zinc-blende CdS in F-43m, As substituting for S, 1 in 16 / GGA-PBEsol / lattice parameter a: 5.847 Å / average distance from the dopant site to its 4 nearest neighbors: 2.565 Å / relative change in mean atomic volume: 0.776 %
Cs4PBr in R-3m, neutral V_Br defect, 24-atom supercell / GGA-PBE / average outward breathing displacement of the defect's nearest neighbours: 0.087 Å / maximum host-atom displacement: 0.108 Å
lithium nickel chloride (Li6NiCl8) in Fm-3m / GGA-PBE / lattice parameter a: 10.27 Å [measured: a = 10.235 Å (powder, X-ray diffraction)]
Hf2TiSiO8 in I-4m2 / r2SCAN meta-GGA / ΔE_mix vs. I41/amd HfSiO4 and I41/amd HfTiO4: 11.79 meV atom⁻¹
beta-LiPb, (110) slab, film 14.9 angstroms in thickness / GGA-PBEsol / γ_surf: 0.55 J/m2
Ba3Sr3P4O16 in C2/m, Cl substituting for O (site 1 of 6), 1 in 16 / SevenNet-0+D3(BJ) (machine-learned potential) (remark: doubtful: it relaxed to a cell whose proportions differ from the given one's by over 8%) / energy of substitution: 3.54 eV
trigonal Te in P3_121, neutral F_i defect, 27-atom supercell / GGA-PBE (remark: doubtful) / maximum host-atom displacement: 0.214 Å
tantalum zirconium nitride (Ta2ZrN3) in P-62m, (10-10) slab, film 9.2 angstroms in thickness / optB88-vdW / density of states N(E) averaged over approximately E_F ± 0.2 eV: 0.376 states/eV per atom
Sr, thin film exposing the (10-10) face, approximately 7 Å thick, with Ca on the outermost Sr sites / RPBE (remark: doubtful) / density of states N(E) averaged over approximately E_F ± 0.2 eV: 1.217 states/eV per atom
Al6As5P in P31m, (10-10) slab, film 12.0 angstroms in thickness / HSE06 hybrid DFT / theoretical E_g^dir: 2.340 eV
aluminum oxide (Al2O3) in R-3, neutral H_i defect, oxygen-rich, 70 atoms/cell / r2SCAN meta-GGA / defect formation energy: 5.02 eV
MnP-type CrP, (100) slab, film 8.0 angstroms in thickness / GGA-PBEsol (remark: doubtful: it includes the strain energy of another functional's geometry) / γ_surf: 2.90 J/m2
BSbO4 in I-4, (100) slab, film 4.8 angstroms in thickness / rSCAN (remark: doubtful: it includes the strain energy of another functional's geometry) / γ_surf: 1.17 J/m2
spinel ZnIn2O4 / r²SCAN+D4 / average volume per atom: 12.6 Å^3/atom
Si3N4, thin film exposing the (0001) face, approximately 7 Å thick, with P on the outermost N sites / GGA-PBEsol / electron affinity: 4.37 eV
rock-salt CaSe, As_Se defect, substituted fraction x = 1/16 / r2SCAN meta-GGA / energy of substitution: 3.27 eV